Simulation summary

Q: What does CHGNet 0.3.0 (machine-learned potential) give for Tl2BiSbSe4 (space group No. 12)?
A: The mean atomic volume is 30.3 Å3/atom.

Task: estimate the DFT-LDA result for cubic zirconium dioxide (space group No. 225).
Answer: mean atomic volume 10.6 Å3/atom
Experimentally, ZrO2 (Fm-3m) has a volume of 10.99 Å³/atom (diffraction).

Task: estimate the MACE-MPA-0 (machine-learned potential) result for AuAg (space group No. 194).
Answer: mean atomic volume 21.7 Å3/atom

Task: estimate the PET-MAD-S 1.6 (machine-learned potential) result for Ge5HfN8 (space group Pm).
Answer: mean atomic volume 13.1 Å3/atom

Q: What does rigid-ion Morse (force field) give for CoZnSiO4 (space group No. 74) (under biaxial strain of -1% in the (100) plane)?
A: The mean atomic volume is 9.8 Å3/atom.

Task: estimate the PET-MAD-S 1.6 (machine-learned potential) result for HfNbSi2C4 (space group No. 156) (+1.5% strain applied along the [0001] axis).
Answer: mean atomic volume 12.8 Å3/atom

Q: What does DFT (PBEsol) give for rosiaite-type lead metaantimonate?
A: The mean atomic volume is 14.7 Å3/atom.
Experiment gives PbSb2O6 (P-31m) a volume of 14.54 Å³/atom (diffraction).

Task: estimate the SevenNet-l3i5 (machine-learned potential) result for YInP2 (space group No. 123).
Answer: mean atomic volume 22.2 Å3/atom